DFT results

| formula | space group | system | functional | result | experiment |
|---|---|---|---|---|---|
| Ti₂ScN₃ | P3̄m1, trigonal | - | HSE03 | DOS within ~0.2 eV of E_F 0.258 states/eV per atom | - |
| hcp Co | P6₃/mmc, hexagonal | - | EAM (force field) | atomic volume 11.1 Å³/atom | volume 11.07 Å³/atom (diffraction) |
| Sn₄CoNi | I422, tetragonal | - | optB86b-vdW | formation enthalpy -0.16 eV atom⁻¹ | - |
| In2Cu3 | R-3m | - | PET-OMat-S (machine-learned potential) | elastic tensor component C44 30.62 GPa; ν (Hill average) 0.361; isotropic aggregate V_P 3.582 km/s; aggregate shear-wave velocity V_S 1.669 km/s; Debye temperature Θ_D from the average sound velocity 216.1 K | - |
| ZrS₃ | Cmcm, orthorhombic | - | rMS-RPBEl | calculated lowest direct band-gap energy E_dir 1.248 eV | ZrS3 (ZrSe3 type, P21/m): smallest direct gap 2.57 eV (single crystal, E perpendicular to b, optical absorption) |
| In₂Ag₂MgSr | P3̄m1, trigonal | - | MS1 | formation enthalpy -0.36 eV atom⁻¹ | - |
| NiAs-type SnPt | P6₃/mmc, hexagonal | +1.5% biaxial strain parallel to (112̄0) | r2SCAN meta-GGA | perpendicular strain ε_⊥ along the (112̄0) normal -1.794 % | - |
| PdCoCaGe₂ | I4̄m2, tetragonal | - | r2SCAN meta-GGA | net spin moment 0.22 μ_B/atom | - |
| PtPdFe₂Te₈ | C2/m, monoclinic | (001) in-plane biaxial strain of +2%, no out-of-plane cell relaxation | PET-OMat-S (machine-learned potential) | elastic strain energy 5.368 meV per atom; average of the two in-plane principal stresses (tension taken as positive) 1.651 GPa | - |
| LiPd₂Mn | Fm3̄m, cubic | - | r2SCAN meta-GGA | atomic volume 14.3 Å³/atom | - |
| VSc₃N₄ | P2/c, monoclinic | - | MACE-MPA-0 (machine-learned potential) | G_H 145.9 GPa; Hill-averaged Young's modulus 358.4 GPa; ν (Hill average) 0.228; isotropic aggregate V_P 9.363 km/s; aggregate shear-wave velocity V_S 5.556 km/s; Debye temperature Θ_D from the average sound velocity 833.3 K | - |
| PdCuIr₁₀ | P6̄m2, hexagonal | - | MACE-MPA-0 (machine-learned potential) | lowest Γ-point phonon frequency excluding acoustic modes (imaginary reported as negative) 20.29 1/cm | - |
| WPbO₄ | C2/c, monoclinic | in the unit cell of CeWO₄ | HISS | calculated band gap E_g 2.76 eV | unstrained WPbO4 (scheelite, I41/a): band gap 3.9 eV |
| Zr₆Ag₇F₃₁ | R3̄, rhombohedral | under uniaxial strain of +1% in the [112̄0] direction, other dimensions fixed | HSE06 hybrid DFT | average nearest-neighbor distance 2.175 Å; shortest center-to-vertex distance in the Ag coordination polyhedron 2.482 Å; distance from silver to the furthest atom in its first coordination sphere 3.213 Å | - |
| CuAlS2 | P42/m | on the lattice of CuAlSe2 | PBE0-1/3 | calculated band gap E_g 5.77 eV | unstrained CuAlS2 (I-42d): band gap 3.49 eV (300 K, optical) |
| In₉Ir₂Ca | P6/mmm, hexagonal | - | MACE-MPA-0 (machine-learned potential) | B_0 55 GPa | - |